First-principles data

Na₅(CN)(CN₂)₂ (I4mm) was studied in r2SCAN, where its mean atomic volume equals 13.2 Å³ per atom.
La₂CTe (R-3m) was studied in HSE06, where its calculated smallest valence-to-conduction band separation at the same k-point equals 0.36 eV.
In experiments on CrO2 (P42/mnm), the cohesive energy is 5.16 eV per atom. In experiments on CrO2 (rutile, P42/mnm), the density is 4.83 g/cm³. CrO₂ (C2/m) was studied in r2SCAN, where its density equals 4.79 g/cc, its formation energy with respect to competing phases equals 32 meV atom⁻¹, its E_coh per atom equals 5.21 eV/atom and its D(EF) equals 0.19 per eV per atom.
Within r2SCAN, VFeP (Pnma) is found to have a K0 of 227 GPa.
RbTl₃Te₄ (C2) was studied in HSE06, where its calculated band gap equals 0.36 eV.
Experimentally, Na3AlF6 (cryolite, monoclinic, P21/c) has a formation enthalpy of -3297 kJ/mol (298 K). Na3AlF6 (Fm-3m) was studied in r2SCAN, where its enthalpy of formation equals -3.33 eV/atom.
Within r2SCAN, Cs₂K₂PdPt (P-6m2) is found to have an enthalpy of formation of 0.02 eV/atom.
Within r2SCAN+rVV10, Rb₃InS₃ (C2/m) is found to have a mean atomic volume of 33.2 Å³ per atom.
As measured, NiTe2 (P-3m1) has a volume of 22.94 Å³/atom (diffraction). NiTe2 (Pa-3) was studied in r2SCAN, where its mean atomic volume equals 21.8 Å³ per atom.
D019 Fe₃Ge (P6₃/mmc) was studied in PET-OMATPES scaled to r2SCAN, in a cluster expansion on structures that the potential relaxed and DFT didn't, where its order-to-disorder transformation temperature equals 1472 K, its temperature of complete disorder from a cluster expansion fitted to a machine-learned potential and scaled to DFT equals 1556 K, its antisite concentration at 1000 K from a DFT-scaled cluster expansion of a machine-learned potential equals 0.2 % and its E_ord (MLIP-CE, scaled to DFT) equals 102 meV atom⁻¹.
Pd₂CuSn (Fm-3m) (compare: mixture) was studied in RPBE, where its electronic band gap from the Hammer–Hansen–Nørskov (RPBE) functional equals 0.00 eV.
KCo₂F₆ (F-43m) was studied in r2SCAN+U, where its maximum local magnetic moment equals 3.11 μB, its magnetic polarization J equals 0.09 T and its energy by which FM order is favored over the best competing order equals -111 meV per magnetic atom.
Cl₂·2H₂O (Cm) was studied in r2SCAN+D4, where its density equals 1.48 g/cc and its formation energy with respect to competing phases equals 23 meV atom⁻¹.
Within PBE0, Li2Mg(CO3)2 (C2) is found to have a calculated smallest valence-to-conduction band separation at the same k-point of 8.35 eV, a density of 2.20 g/cc and a formation energy with respect to competing phases of 62 meV atom⁻¹.
Within r2SCAN, V₃Re₃BeSi₂ (P-62m) is found to have a net spin moment of 0.00 μB per atom.
HfGeTe₄ (Cmc2₁) was studied in r2SCAN+rVV10, where its enthalpy of formation equals -0.53 eV/atom.